Computed values

| Formula | Symmetry | System | Method | Remark | Result | experiment |
|---|---|---|---|---|---|---|
| ordered In$_{0.25}$Al$_{0.5}$Ga$_{0.25}$P$_{0.75}$Sb$_{0.25}$ | P1 | - | r2SCAN | - | crystal density 3.964 g/cc; average nearest-neighbour interatomic distance 2.418 Å; length of lattice vector a 7.049 Å; b-axis length 8.112 Å; lattice parameter c 8.124 Å; ⟨d$_{NN}$⟩ (P site, 4-fold coordination) 2.449 Å | - |
| MgZn$_{5}$O$_{6}$ | P3m1 | uniaxial [1-100] strain of +3% | PBEsol | - | ΔE vs. the undeformed cell 3.881 meV/atom; σ$_{uniaxial}$ (tensile > 0) 3.649 GPa | - |
| CsPbClI$_{2}$ | P4/mmm | - | PBE | - | length of lattice vector a 6.451 Å; lattice parameter c 5.686 Å; crystal density 4.417 g/cc; average nearest-neighbour interatomic distance 3.287 Å | - |
| SnSi3O8 | Pmm2 | +1% uniaxial strain along [001] | PBE | - | length of lattice vector a 6.195 Å; b-axis length 6.204 Å; lattice parameter c 5.740 Å; crystal density 4.983 g/cc; average nearest-neighbour interatomic distance 1.819 Å; minimum distance from Si to its nearest neighbors 1.718 Å | - |
| ScBa$_{2}$Ni$_{3}$O$_{7}$ | Pmmm | at 8 gigapascals | HSEsol | - | highest spin moment of any atom 1.347 μ_B | - |
| graphite (C) | P6$_{3}$/mmc | +2% biaxial strain parallel to (0001) | LDA | - | ΔE vs. the undeformed cell 26.59 meV/atom; mean biaxial stress (tension positive) 23.86 GPa | - |
| cubic ReO$_{3}$ | - | - | PBE | without LO-TO splitting | highest phonon wavenumber at q = 0 (without LO–TO splitting) 682 1/cm | - |
| In$_{6}$P$_{5}$As | P3m1 | - | PBEsol | - | C33 121.1 GPa; C44 27.39 GPa | - |
| SnGe7Se8 | Cm | -1% uniaxial strain along [100] | rev-vdW-DF2 | - | computed band gap E$_{g}$ 0.61 eV | - |
| ScBi$_{2}$FeO$_{6}$ | R3 | - | mBJ | - | magnetization M 0.50 Bohr magnetons per atom | - |
| ordered Hg$_{0.5}$Zn$_{0.5}$S | P3m1 | - | PBE | - | computed lowest direct bandgap 0.549 eV | - |
| ordered Sn$_{0.5625}$Si$_{0.4375}$ | Cmm2 | (001)-plane biaxial strain: +1.6%, cell clamped out of plane | PBEsol | - | average nearest-neighbour interatomic distance 2.588 Å; minimum distance from Sn to its nearest neighbors 2.609 Å; longest Sn–neighbour distance in the first coordination sphere 2.802 Å | - |
| Pt$_{3}$NiSi$_{4}$ | Pm | (001)-plane biaxial strain: +2%, cell clamped out of plane | PBE | - | average nearest-neighbour interatomic distance 2.407 Å; minimum distance from Si to its nearest neighbors 2.380 Å; longest Si–neighbour distance in the first coordination sphere 2.819 Å | - |
| In$_{2}$AlN$_{3}$ | Cmc2$_{1}$ | (001)-plane biaxial strain: +3%, cell clamped out of plane | PBE | - | average nearest-neighbour interatomic distance 2.081 Å; minimum distance from Al to its nearest neighbors 1.937 Å; longest Al–neighbour distance in the first coordination sphere 2.027 Å | - |
| Sr$_{2}$AlNbO$_{6}$ | P4/mmm | - | SevenNet-l3i5 (machine-learned potential) | - | E$_{form}$ -2.90 eV/atom | - |
| GeSb$_{2}$Te$_{4}$ | R3m | - | LDA | - | volume per atom 30.1 Å3/atom | - |
| ordered In$_{0.75}$Al$_{0.25}$N | R3m | -3% biaxial strain parallel to (10-10) | PBEsol | - | volume per atom 13.7 Å3/atom | - |
| ScGeSbTe4 | R3m | -1% biaxial strain in the (0001) plane | r²SCAN+rVV10 | doubtful | electronic DOS in a window of about ±0.2 eV centered on the Fermi energy 0.062 states/eV per atom | - |
| TiTaN$_{2}$ | R-3m | - | r2SCAN | - | volume per atom 10.1 Å3/atom | - |
| KNbO$_{3}$ | Amm2 | initial structure: Pm | revPBE | - | E − E(Amm2) 0.14 meV/atom | - |
| AlSb | F-43m | - | AM05 | - | volume per atom 29.7 Å3/atom | volume = 28.86 Å³/atom (diffraction) |
| ordered CoGe$_{0.5}$Si$_{0.5}$ | P2$_{1}$ | [001]–[010] shear strain: +1.5% | PBEsol | - | computed band gap E$_{g}$ 0.00 eV | - |
| alpha-Ge$_{3}$N$_{4}$ | - | uniaxial [1-100] strain of -2.25% | PBEsol | - | average transverse strain 0.620 % | - |
| GeInSbSe$_{4}$ | - | ultrathin sheet | rev-vdW-DF2 | - | average nearest-neighbour interatomic distance 2.739 Å; vertical distance between the top and bottom atoms 10.21 Å; length of lattice vector a 3.982 Å; ⟨d$_{NN}$⟩ (In site, 6-fold coordination) 2.809 Å | - |